TM gives tetragonal MgYNO (P4/mmm) a volume per atom of 12.7 Å^3/atom.

PBEsol gives orthorhombic MgHg3S2Se2 (Fmm2) a volume per atom of 26.3 Å^3/atom.

PET-OMat-S (machine-learned potential) predicts that Si (P43212) has a volume per atom of 18.4 Å^3/atom. Experiment gives Si (Fd-3m) a volume of 20.02 Å³/atom (298 K, diffraction).

PET-MAD-S 1.6 (machine-learned potential) gives tetragonal HfMo2VC4 (P4/mmm) a volume per atom of 10.5 Å^3/atom.

AM05 gives LiMg (P-6m2) a volume per atom of 21.2 Å^3/atom.

r2SCAN+D3(BJ) predicts that triclinic AlTeAt (P-1) has a volume per atom of 37.8 Å^3/atom.

PBEsol predicts that rhombohedral Ba4As2HBr (R-3m) (+1.5% biaxial strain in the (0001) plane) has a volume per atom of 33.1 Å^3/atom.

HSE06 predicts that orthorhombic SrCO3 (Imm2) has a volume per atom of 13.9 Å^3/atom. When SrCO3 (Pnma) is measured, the volume is 12.76 Å³/atom (diffraction).

r2SCAN gives orthorhombic TiIrAl4 (Cmmm) a volume per atom of 18.4 Å^3/atom.

r2SCAN gives tetragonal Sr2Ni2GaGe (P4mm) a volume per atom of 22.5 Å^3/atom.

PBEsol gives hexagonal SrGa2 (P6_3/mmc) a volume per atom of 23.3 Å^3/atom.

rigid-ion Morse (force field) gives orthorhombic GdScO3 (+1% uniaxial strain along [100]) a volume per atom of 12.7 Å^3/atom. In the lab, unstrained GdScO3 (Pnma) shows a volume of 12.47 Å³/atom (diffraction).

r2SCAN predicts that rhombohedral ordered Mg0.4Zn0.6S (R3m) has a volume per atom of 20.8 Å^3/atom.

SevenNet-l3i5 (machine-learned potential) predicts that tetragonal RhPt3 (P4/mmm) has a volume per atom of 15.5 Å^3/atom.

MS0 predicts that trigonal WMoPtAl9 (P312) has a volume per atom of 15.1 Å^3/atom.

r2SCAN gives Co2PdPt5 (I4/mmm) (+1.2% uniaxial strain along [001]) a volume per atom of 14.5 Å^3/atom.

optB88-vdW predicts that trigonal Mn2Ga2S5 (P-3m1) (remark: not the ground state) has a volume per atom of 20.3 Å^3/atom.

r2SCAN predicts that wurtzite GaP (P6_3mc) (+0.5% biaxial strain in the (11-20) plane) has a volume per atom of 20.4 Å^3/atom. Experiment gives unstrained GaP (F-43m) a volume of 20.24 Å³/atom (diffraction).

PET-OMat-S (machine-learned potential) gives cubic Cd4Te3O (P-43m) a volume per atom of 30.4 Å^3/atom.

SevenNet-0+D3(BJ) (machine-learned potential) gives orthorhombic LiAg3TiSe2S2 (Cmm2) a volume per atom of 23.3 Å^3/atom.

PBEsol predicts that orthorhombic ZrTa2C (Cmmm) (+1% biaxial strain in the (001) plane) has a volume per atom of 16.1 Å^3/atom.

MACE-MPA-0 (machine-learned potential) gives monoclinic Mn2Fe3 (C2/m) a volume per atom of 11.0 Å^3/atom.

PET-OMAD-S (machine-learned potential) predicts that RbSnH (Ama2) has a volume per atom of 29.3 Å^3/atom.

PBEsol predicts that trigonal AlWCN (P3m1) has a volume per atom of 11.7 Å^3/atom.